DFT results

revPBE predicts that Au₇Cu₃ (C2, monoclinic) (remark: doubtful: it includes the strain energy of another functional's geometry) has a formation energy from the elements of 0.0 eV atom⁻¹.
DFT-PBE gives ordered Al₀.₅InGa₀.₅O₃ (R3, rhombohedral) a CBM effective mass of 0.21 mₑ.
DFT-PBEsol gives RuNiAl₂ (P4/mmm, tetragonal) an average volume per atom of 13 A^3/atom.
PET-MAD-S 1.6 (machine-learned potential) gives Sn₃As₄ (P6₃/m, hexagonal) a Hill-averaged shear modulus G_H of 12.95 GPa, a VRH Young's modulus of 34.62 GPa, a C11 of 50.97 GPa, a C12 of 29.27 GPa, a C13 of 24.38 GPa and a C33 of 61.67 GPa.
DFT (r2SCAN) gives Sr₂PbNbO₆ (Fm3̄m, cubic) a formation energy from the elements of -2.6 eV atom⁻¹.
HSE03 gives ScInCS (P3m1, trigonal) a calculated minimum direct band gap of 1.534 eV.
DFT-PBE gives ordered Hf₀.₅Zr₀.₅O₂ (P2₁/c, monoclinic) (sheared by +2.25% between the [001] and [010] axes) a calculated minimum direct band gap of 3.717 eV.
Experiment gives InBr (Cmcm) a density of 4.96 g/cm³ (orthorhombic, 298 K) and a = 4.46, b = 12.39, c = 4.73 Å (diffraction, on the paper's own axes). DFT-PBEsol predicts that indium(I) bromide (InBr) (Cmcm, orthorhombic) has a calculated density of 5.342 g/cm³, a mean NN distance of 2.985 Å, a cell length a of 4.473 Å, a cell length b of 12.03 Å, a cell parameter along the c axis of 4.498 Å and an average Br-site bond length (5 nearest neighbors) of 3.171 Å.
DFT (LDA) predicts that CaPbTi₂O₆ (Pmm2, orthorhombic) (under uniaxial strain of -1.5% in the [010] direction) (remark: doubtful: it includes the strain energy of another functional's geometry) has a strain-induced change in total energy of 0.782 meV atom⁻¹.
MACE-MPA-0 (machine-learned potential) gives Hf₂Zr₂SnSe₁₀ (R3̄m, rhombohedral) (remark: doubtful: it relaxed to a cell whose proportions differ from the given one's by over 8%) a bulk elastic modulus of 48 GPa.
DFT-PBEsol predicts that Mo₃Ru₆Co (P3m1, trigonal) ((0001)-plane biaxial strain: -1.5%) has a magnetic moment per atom of 0.1 μB/atom.
rev-vdW-DF2 predicts that ScHO2 (Cmc21) (at 4 GPa) (remark: doubtful) has a hole conductivity effective mass (directional harmonic mean) of 1.080 mₑ.